{"formula": "ordered PbS0.75Se0.25", "sg": "R-3m", "xc": "PET-MAD-S 1.6 (machine-learned potential)", "remark": "without LO-TO splitting", "highest-frequency Γ mode without LO–TO splitting [cm-1]": 238}
{"formula": "ZnSn3O4", "case": "2D sheet", "xc": "DFT (PBEsol)", "theoretical smallest direct gap [eV]": 2.711}
{"formula": "body-centered cubic Mo", "case": "+1.5% biaxial strain in the (001) plane", "experimental value": "unstrained Mo (Im-3m): density 10.22 g/cm³ (at STP)", "xc": "DFT (PBE)", "calculated density [g/cm³]": 9.912, "average nearest-neighbour interatomic distance [Å]": 2.754, "shortest bond length from Mo to its first coordination sphere [Å]": 2.754, "largest Mo–ligand distance in the first coordination shell [Å]": 2.754, "relative change in the (001) interplanar spacing [%]": -0.931}
{"formula": "hexagonal diamond Sn", "sg": "P6_3/mmc", "experimental value": "Sn (I41/amd): volume 27.06 Å³/atom (298 K, diffraction)", "xc": "DFT (PBEsol)", "atomic volume [Å³ per atom]": 34.9}